Computed values

Task: estimate the r²SCAN+SOC result for tetragonal F6MgZr (P4/mmm, No. 123) (+2.4% equibiaxial strain in (001)).
Answer: mean atomic volume 17 Å³ per atom

Q: What does r2SCAN meta-GGA give for rhombohedral Ag2MgSc4Zn (R-3m, No. 166)?
A: The mean atomic volume is 20 Å³ per atom.

Task: estimate the MS1 result for rhombohedral Ga2MgO4 (R3m, No. 160).
Answer: mean atomic volume 10 Å³ per atom

Task: estimate the DFT (PBEsol) result for cubic GeLiNbRu (F-43m, No. 216).
Answer: mean atomic volume 14 Å³ per atom

Task: estimate the DFT (PBEsol) result for tetragonal CuTe (P4_2/mnm, No. 136).
Answer: mean atomic volume 25 Å³ per atom
As measured, CuTe (Pmmn) has a volume of 22.45 Å³/atom (diffraction).

Q: What does DFT (PBEsol) give for B2PSb (Pmc21)?
A: The mean atomic volume is 14 Å³ per atom.

Task: estimate the DFT (PBEsol) result for monoclinic Mg3N4PbSr (Cm, No. 8) (uniaxially strained by -3% along [001]).
Answer: mean atomic volume 14 Å³ per atom

Q: What does DFT (PBEsol) give for orthorhombic CoO4PtZn (Imma, No. 74)?
A: The mean atomic volume is 11 Å³ per atom.